DFT results

[MN15-L] 2H-tantalum disulphide: N(E) within ~0.4 eV of EF = 0.601 states/eV per atom
[GGA-PBEsol] magnesium thioindate (I422), 4 GPa: volume = 21 A^3/atom [experiment: MgIn2S4 (Fd-3m) at ambient pressure: volume = 21.80 Å³/atom (diffraction)]
[r2SCAN meta-GGA] Ga6N4PAs (P3m1): theoretical energy gap = 0.0 eV
[r2SCAN meta-GGA] TiPt2Al5 (I4/mmm), -1.2% uniaxial strain parallel to [100]: N(E) within ~0.2 eV of EF = 0.286 states/eV per atom, strain energy = 1.251 meV per atom, σ (uniaxial, tension positive) = -2.271 GPa